Simulation summary

r2SCAN meta-GGA gives LiNbO3 (space group #15) a formation energy of -2.7 eV per atom. In experiments on LiNbO3 (hexagonal, R3c), the formation enthalpy is -1365.2 kJ/mol (298 K).
r2SCAN+D3(BJ)-ATM predicts that the neutral In vacancy (V_In) in Sc2InAlO6 (space group #146) (40-atom supercell, elemental reference states) has a formation energy of 8.3 eV.
DFT-LDA predicts that Hg substituting for Al (site 2 of 2) in TiNbRu4Al2 (space group P4/mmm) (1 in 8) (remark: doubtful) has a density of states within about 0.4 eV of the Fermi level of 0.509 states/eV per atom.
DFT (PBEsol) predicts that O substituting for N (site 2 of 3) in Hf3CN2 (space group P2/m) (1 in 8) has a density of states within about 0.4 eV of the Fermi level of 0.266 states/eV per atom.
r2SCAN+D3(BJ)-ATM gives P on the Se site (P_Se) (site 2 of 5) in Cd3Mg3SSe5 (space group #156) (substitution level 1/20) (remark: doubtful: the moment doesn't fit the electron count, so bands are partly filled on this k-mesh) a computed widest gap near the Fermi level of 1.446 eV and a computed gap between filled and empty levels of 0.000 eV.
DFT (PBE) predicts that Mg6AsP2Br3 (space group R32) has a formation energy of -0.8 eV per atom.
DFT (PBE) gives a (100)-oriented surface of FeNiTlS2 (space group #119) (d_slab = 5.5 Å) (remark: not the ground state) a density of states within about 0.2 eV of the Fermi level of 0.514 states/eV per atom, a spin polarisation near the Fermi level of -31.12 % and a largest spin moment on one atom of 0.480 μB.
DFT (PBEsol) predicts that PdNiSi2 (space group #31) has a shear modulus (Hill average) of 73.32 GPa and a Young's modulus (Hill average) of 193.2 GPa.
SCAN gives HfZr2Ti2N5 (space group #12) a density of states within about 0.4 eV of the Fermi level of 0.388 states/eV per atom.
r2SCAN meta-GGA gives a freestanding sheet of Sb2Ge3O9 an electron affinity of 2.0 eV.
DFT (PBEsol) gives I substituting for S in Y4P2S3 (space group P-6m2) (1 in 9) a computed gap between filled and empty levels of 0.000 eV.
DFT (PBEsol) gives a (010)-oriented surface of VMnB2 (space group #38) (d_slab = 6.0 Å) a computed band gap of 0.0 eV.
DFT (PBEsol) predicts that a (111)-oriented surface of Cu3Au-type VPt3 (d_slab = 4.5 Å) has a net magnetic moment of 0.0 μB per atom.
PBE0 gives Sb on the S site (Sb_S) (site 1 of 4) in Zn3S2Se (space group #8) (8.33% Sb doping) a computed widest gap near the Fermi level of 1.439 eV, a net spin moment of the cell of 1 μB and a largest spin moment on one atom of 0.287 μB.
HSE06@PBE predicts that a (010)-oriented surface of monoclinic KO3Cl (d_slab = 16.8 Å) has a computed smallest direct gap of 6.977 eV. Experiment gives bulk KO3Cl (P21/m) a band gap of 8.0 eV (reflection and photoemission yield spectra).
DFT (PBE) gives a freestanding sheet of WO2Br2 (space group #51) (2-layer stack) an ionization potential of 6.8 eV.